{"compound": "Ag3Sb", "space_group": "P63/mmc", "method": "PBEsol", "density [g/cm³]": 9.91, "states at Fermi level [per eV per atom]": 0.26, "observed": "Ag3Sb (dyscrasite): density 9.74 g/cm³ (given as specific gravity)"}
{"compound": "Zn6Ir", "space_group": "Cmmm", "method": "r²SCAN", "volume [Å³ per atom]": 15}
{"compound": "CoU", "space_group": "I213", "method": "PBE", "volume [Å³ per atom]": 16, "observed": "volume 16.05 Å³/atom (diffraction)"}
{"compound": "TiICl2", "space_group": "Cmcm", "method": "r2SCAN+U+rVV10", "volume [Å³ per atom]": 30}